Formula  Space group  System  experimental value  Functional  Remark  Result
Cs$_2$WTlF$_6$  Fm$\bar{3}$m  constrained to the Rb$_2$WTlF$_6$ lattice  -  GGA-PBEsol  -  mean distance to the nearest neighbour 2.341 Å; mean distance from the Cs site to its 12 nearest neighbours 3.298 Å
In$_4$NPAs$_2$  P1  ordered P1 structure with 50% unlike-atom pairs  -  PET-OMat-S (machine-learned potential)  -  energy relative to the Cm order with 46% unlike pairs -8.204 meV/atom
HgZn$_7$S$_6$Se$_2$  Cm  -  -  GGA-PBE  -  lattice constant a 26.73 Å; lattice constant b 3.935 Å; lattice constant c 6.850 Å; density 4.808 g/cm³; mean distance to the nearest neighbour 2.384 Å; β of the conventional cell 104.8 °
Cu  Fm-3m  -  volume 11.81 Å³/atom (diffraction)  GGA-PBEsol  -  volume 11.3 Å³ per atom
TaIrSi  Pnma  -  -  DFT-LDA  -  density of states within about 0.4 eV of the Fermi level 0.324 states/eV per atom
chalcopyrite CuGaS$_2$  I$\bar{4}$2d  initialized in the I$\bar{4}$2d phase  -  GGA-PBE  -  energy of formation -0.58 eV per atom
rutile GeO$_2$  P4$_2$/mnm  -1% (100) biaxial strain  -  MACE-MPA-0 (machine-learned potential)  -  energy relative to the unstrained cell 2.250 meV/atom; mean in-plane stress, positive in tension -3.685 GPa
Nb$_2$CO$_2$  -  sheet, -1% in-plane biaxial strain  -  GGA-PBEsol  -  work function 5.79 eV
Ni4CdGe  P-6m2  -  -  PET-OMat-S (machine-learned potential)  -  energy of formation -0.01 eV per atom
Ag$_3$Na$_5$O$_4$  I4/mmm  -  -  GGA-PBE  -  volume 16.4 Å³ per atom
Cu$_4$GaAl$_7$  R3m  -  -  GGA-PBE  -  density of states within about 0.4 eV of the Fermi level 0.281 states/eV per atom
SnCSi$_6$  R3m  -  -  GFN1-xTB (tight binding)  -  bulk modulus 98 GPa
thortveitite-type In$_2$Ge$_2$O$_7$  C2/m  -1.5% (001) biaxial strain  -  PET-OMat-S (machine-learned potential)  -  energy relative to the unstrained cell 3.331 meV/atom; mean in-plane stress, positive in tension -2.715 GPa
K8CrO6  P63cm  -  -  PBE+U  -  volume 21.3 Å³ per atom
TiPtSe$_2$Te$_2$  P$\bar{3}$m1  -  -  GGA-PBEsol  doubtful: it includes the strain energy of another functional's geometry  energy of formation -0.73 eV per atom
Sr$_3$Ru$_2$SnO$_9$  Cmmm  -1.5% (001) biaxial strain  -  MACE-MPA-0 (machine-learned potential)  -  energy relative to the unstrained cell 4.926 meV/atom; mean in-plane stress, positive in tension -4.163 GPa
HfZr$_2$Ti$_3$N$_6$  Cm  -3% (001) biaxial strain  -  r2SCAN meta-GGA  -  density of states within about 0.4 eV of the Fermi level 0.337 states/eV per atom; energy relative to the unstrained cell 39.76 meV/atom; mean in-plane stress, positive in tension -20.67 GPa
CoZnOSe  P3m1  -  -  GGA-PBEsol  without LO-TO splitting  top optical phonon 517 cm⁻¹
beta-brass (CuZn)  -  -  -  GGA-PBE  without LO-TO splitting  top optical phonon 196 cm⁻¹
ZnSe$_2$  P$\bar{3}$m1  -  -  DFT-LDA  -  density of states within about 0.2 eV of the Fermi level 0.665 states/eV per atom; mean Fermi velocity 6.598 10⁵ m/s; energy relative to the pyrite structure 182.7 meV/atom
2H-AuAlO$_2$  -  -  -  PBE+D3(BJ)+U  without LO-TO splitting  top optical phonon 771 cm⁻¹
V$_2$CoAu  P4/mmm  -  -  GGA-PBEsol  -  density 11.09 g/cm³; mean distance to the nearest neighbour 2.351 Å; lattice constant a 3.182 Å; lattice constant c 5.292 Å; mean distance from the Co site to its 10 nearest neighbours 2.521 Å
LiCuS  P6$_3$/mmc  +1% (0001) biaxial strain  -  r2SCAN meta-GGA  -  lowest optical phonon at the zone centre (negative if imaginary) 48.80 cm⁻¹
ScIn2GaO6  R3  +2.4% biaxial strain in the (0001) plane, other dimensions held  -  MACE-MPA-0 (machine-learned potential)  -  energy relative to the unstrained cell 16.59 meV/atom; mean in-plane stress, positive in tension 8.710 GPa